- Bi<sub>2</sub>O<sub>3</sub> [#227]: r2SCAN volume 18.1 Å³/atom [expt.: Bi2O3 (P-421c): volume 16.91 Å³/atom (diffraction)]
- tetragonal Cr<sub>2</sub>B: r2SCAN volume 9.2 Å³/atom [expt.: volume 9.67 Å³/atom (diffraction)]
- 2H-WS2 [P63/mmc]: r2SCAN+D4 volume 18.2 Å³/atom [expt.: volume 17.68 Å³/atom (diffraction)]
- Ta4Ag3Al4C2 [Pm]: r2SCAN volume 15.3 Å³/atom
- V<sub>18</sub>LuTe<sub>23</sub>Se<sub>10</sub>S<sub>3</sub> [#6]: r2SCAN volume 24.8 Å³/atom
- Zr2Cd3 [I4/mmm]: PBEsol volume 20.9 Å³/atom
- Cu<sub>4</sub>NaK<sub>3</sub>Se<sub>4</sub> [#164]: optB86b-vdW volume 22.9 Å³/atom
- ReTaO<sub>6</sub> [#146]: r2SCAN volume 13.5 Å³/atom
- V<sub>3</sub>P<sub>2</sub>O<sub>8</sub> [#53]: r2SCAN+U volume 10.3 Å³/atom
- Sc<sub>3</sub>CO<sub>2</sub> [#12]: r2SCAN volume 11.6 Å³/atom
- CaHg2O2 [C2/m]: r2SCAN volume 18.4 Å³/atom
- Fe3NiSi4 [R3]: r2SCAN volume 10.8 Å³/atom